Simulation summary

With DFT (LDA), we obtain for the mercury sulfide(101) surface in P4_2/mnm (14.4 Å slab) a calculated bandgap energy of 1.74 eV. When bulk HgS (cinnabar (alpha), P3121) is measured, the band gap is 2.1 eV (direct).

With DFT (r2SCAN), we obtain for the (010) surface of InAl4As3Sb2 in Imm2 (6.3 Å film) a calculated bandgap energy of 0.20 eV.

Calculations on In4HgTe3 in P2/c with hybrid DFT (HSE06) yield a calculated bandgap energy of 0.00 eV.

With DFT (PBEsol), we obtain for the (001) surface of Sc5Si2Te2 in Cmce (10.8 Å film) a calculated bandgap energy of 0.00 eV.

With PBEsol+DMFT, we obtain for the Heusler HfPd2Al(110) surface in Fm-3m (4.5 Å slab) a calculated bandgap energy of 0.00 eV. In the lab, bulk HfPd2Al (L2_1, Fm-3m) shows a band gap of 0 eV (a metal, no gap).

Calculations on the (110) surface of GeTe2 in I-42d (20.5 Å film) with hybrid DFT (HSE06) yield a calculated bandgap energy of 0.53 eV. Experimentally, GeTe2 (phase not stated) has an optical gap of 0.7 eV (film, crystallised by annealing at 200 C, 100 nm thick, Tauc plot).

With hybrid DFT (HSE06), we obtain for the BaCo2Ga5(100) surface in Immm (6.1 Å slab) a calculated bandgap energy of 0.00 eV.

Calculations on the Sr2CaBN3(110) surface in P4/mmm (5.2 Å slab) with hybrid DFT (HSE06) yield a calculated bandgap energy of 1.82 eV.

With hybrid DFT (HSE06), we obtain for a (100)-oriented film of Sc2PdSi2 (thickness ≈ 13 Å, indices referred to the ordered cell, Zr substituted for the outermost Sc) a calculated bandgap energy of 0.00 eV.

Calculations on a (101)-oriented film of Ta5Nb2 (~10 Å slab cut parallel to {710} of the cubic parent structure, with W occupying the outermost Ta sites) with hybrid DFT (HSE06) yield a calculated bandgap energy of 0.00 eV.

Calculations on the MgCd3STe3(11-20) surface in P3m1 (6.7 Å slab) with DFT (PBEsol) yield a calculated bandgap energy of 1.98 eV.

With hybrid DFT (HSE06), we obtain for CaCuAuSiSe4 in C2 (remark: doubtful: the k-points may have missed a band edge, or a crossing of bands) a calculated bandgap energy of 0.93 eV.

Calculations on the (110) surface of triclinic CuWO4 in P-1 (10.3 Å film) with DFT (r2SCAN) (remark: not the ground state; doubtful: two programs disagree under PBEsol) yield a calculated bandgap energy of 0.60 eV. Experimentally, bulk CuWO4 (triclinic, wolframite-related, P-1) has a band gap of 2.3 eV (300 K, optical absorption).

With hybrid DFT (HSE06), we obtain for La6CN2 in P-1 a calculated bandgap energy of 0.00 eV.

With r2SCAN0, we obtain for AlGa3Te10 in P1 a calculated bandgap energy of 1.70 eV.

With DFT (r2SCAN), we obtain for Ti5SeS3 in Cm a calculated bandgap energy of 0.00 eV.